How well do first-principles methods describe cubic Laves phase YbNi2?

Volume
- calculated, r2SCAN: 14.61 Å³/atom
- expt.: 14.91 Å³/atom (diffraction)

Band gap
- calculated, r2SCAN: 0.00 eV
- expt.: 0 eV (a metal, no gap)